Computed values

Fe₃ZrGe₂ (No. 191)
functional: r2SCAN
E_form: -0.27 eV/atom

NiNd₅S₄ (No. 12)
functional: r2SCAN
density: 6.27 g/cm^3
decomposition energy ΔEd (compound minus competing phases): 23 meV/atom
DOS at the Fermi level: 0.51 per eV per atom

wurtzite zinc monoselenide
functional: r2SCAN
density: 5.27 g/cm^3
decomposition energy ΔEd (compound minus competing phases): -523 meV/atom
cohesive energy (E_coh): 2.85 eV/atom
lab value: density = 5.26 g/cm³ (wurtzite, 300 K); ZnSe (F-43m): cohesive energy = 2.58 eV per atom (bulk 3D crystal)

Bi₄PbTe₇ (No. 164)
functional: optB86b-vdW
E_form: -0.25 eV/atom
lab value: formation enthalpy = -0.193 eV/atom

ZnBi₂O₄ (No. 130)
functional: r2SCAN
bulk modulus: 52 GPa

ordered Hf₀.₇₅Zr₀.₂₅O₂ (No. 2)
functional: a fit to the RPA's screening (on r2SCAN's bands)
inverse screening length: 1.47 Å⁻¹

2H-barium nickel trioxide
functional: r2SCAN
bulk modulus: 99 GPa

U₂KO₆ (No. 225)
functional: r2SCAN
remark: the magnetic order is undecided
net spin moment: 0.11 μB per atom

Nb2Te2S (P21/m)
functional: r2SCAN
net spin moment: 0.00 μB per atom

Ga₈LuGd₇O₂₄ (No. 8)
functional: r2SCAN
atomic volume: 11.2 Å^3/atom

ScAsS (No. 62), (211) surface plane
functional: r2SCAN+rVV10
surface energy σ: 0.84 J/m²

PdMn₃O₈ (No. 166)
functional: r2SCAN+U+rVV10
bulk modulus: 80 GPa

ScAl3N4 (Amm2)
functional: r2SCAN
density: 3.31 g/cm^3
decomposition energy ΔEd (compound minus competing phases): 201 meV/atom
cohesive energy (E_coh): 5.81 eV/atom

LiSbO₃ (lithium metaantimonate) (No. 148)
functional: r2SCAN
electron self-trapping energy: 0.01 eV
self-trapped electron level depth: 1.67 eV
electron self-trapping energy at a metal or metalloid site: 0.01 eV

ordered ZnGe₀.₅Si₀.₅As₂ (No. 82)
functional: r2SCAN+rVV10
density: 5.07 g/cm^3
decomposition energy ΔEd (compound minus competing phases): 0 meV/atom
cohesive energy (E_coh): 3.30 eV/atom

Sn₁₆Cd₈Be₇MgP₃₂ (No. 81), (112) surface plane
functional: r2SCAN
remark: may be polar
surface energy σ: 0.87 J/m²

Cu3Au-type Ir₃Ti
functional: r2SCAN
density: 18.16 g/cm^3
decomposition energy ΔEd (compound minus competing phases): -106 meV/atom
cohesive energy (E_coh): 7.30 eV/atom
DOS at the Fermi level: 0.67 per eV per atom

Rh2NbIn (I4/mmm), (112) surface
functional: r2SCAN+rVV10
work function: 4.48 eV

Ni7SnP2 (I4/mmm)
functional: r2SCAN
atomic volume: 12.0 Å^3/atom

ZrSc₂O (No. 65)
functional: r2SCAN
bulk modulus: 101 GPa

ordered Ga₀.₅Al₀.₅Sb (No. 160)
functional: HSE06
valence band complexity factor Nv*K* from HSE06: 1.6
mh* in the lightest direction (HSE06): 0.32 m0
mh* in the heaviest direction (HSE06): 0.36 m0
HSE06 minimum direct VB1–VB2 splitting near the VBM: 0.01 eV
assured valence-band Fermi surface complexity factor Nv*K* from HSE06: 1.6
assured valence-band density of states effective mass at the HSE06 level: 0.46 m0

Ni₂ScSi₂ (No. 139), (100) surface plane
functional: RPBE
RPBE adsorption energy of CO: -1.46 eV

cubic spinel trigermanium tetranitride
functional: r2SCAN
atomic volume: 10.0 Å^3/atom

SnAg₅Mg₂ (No. 55)
functional: r2SCAN+rVV10
atomic volume: 18.1 Å^3/atom

V₂NaO₄ (No. 15)
functional: r2SCAN
atomic volume: 11.8 Å^3/atom
lab value: volume = 11.58 Å³/atom (293 K, diffraction)

LaB₆ (lanthanum hexaboride) (No. 221)
functional: r2SCAN
net spin moment: 0.00 μB per atom

Cu4FeSe4 (I-42m), (103) surface
functional: r2SCAN
work function: 5.46 eV

MoTa₁₁Si₂₄ (No. 5), (021) surface plane
functional: r2SCAN
surface energy σ: 2.24 J/m²

nevskite (bismuth monoselenide) (No. 164)
functional: r2SCAN+rVV10
atomic volume: 30.1 Å^3/atom
lab value: BiSe (Fm-3m): volume = 26.87 Å³/atom (diffraction)

ordered Mg₀.₅Hg₀.₂₅Cd₀.₂₅S (No. 121)
functional: HSE06
E_form: -1.04 eV/atom

CdBaSe₂ (No. 62), V_Cd⁰ defect
functional: r2SCAN+rVV10
net moment change per monovacancy (ΔM_vac): 0.00 μB

α-neodymium metaborate
functional: r2SCAN
E_form: -2.96 eV/atom